LuTlSe2 (R-3m): theory against experiment

Lattice constant a
- calculated, r2SCAN meta-GGA: 4.088 Å
- calculated, DFT (PBEsol): 4.028 Å
- experiment: 4.066 Å (powder XRD)

Lattice constant c
- calculated, r2SCAN meta-GGA: 23.28 Å
- calculated, DFT (PBEsol): 22.91 Å
- experiment: 23.22 Å (α-NaFeO2 type)